PBEsol run on SnSiO4 (P63mc), on the lattice of SiGeO4 finished: mean distance between the tin site and the 4 closest atoms = 1.803 Å
PBE+D3(BJ) run on AlPN₂ (#38) finished: density ρ = 3.037 g/cm3, average nearest-neighbor distance ⟨dNN⟩ = 1.747 Å, unit cell dimension a = 5.789 Å, unit-cell parameter b = 3.366 Å, unit-cell parameter c = 14.48 Å, mean distance between the phosphorus site and the 3 closest atoms = 1.737 Å
PBE run on zirconium orthosilicate (#216), 5 GPa finished: minimum optical phonon frequency ω_min at the Γ point (imaginary modes negative) = -116.5 cm⁻¹
HSE06@PBE run on MgZn₅S₆ (#8), +2% [001] uniaxial strain finished: calculated lowest direct bandgap = 3.249 eV
LDA run on MgRuSb₂ (#160) finished: D(E) averaged from about 0.2 eV below to about 0.2 eV above EF = 0.669 states/eV per atom, average electron speed at the Fermi level = 4.397 10⁵ m/s
PBEsol run on AuSn (#221) finished: average volume per atom = 21 Å^3/atom; vs measured: AuSn (P63/mmc): volume = 22.35 Å³/atom (diffraction)
PET-OMat-S (machine-learned potential) run on Fe₆PtNi (#123) (remark: doubtful: it relaxed to a cell whose proportions differ from the given one's by over 8%) finished: minimum optical phonon frequency ω_min at the Γ point (imaginary modes negative) = 112.8 cm⁻¹
PBEsol run on BaSr₂Zr₃O₉ (#164) finished: me* = 0.50 mₑ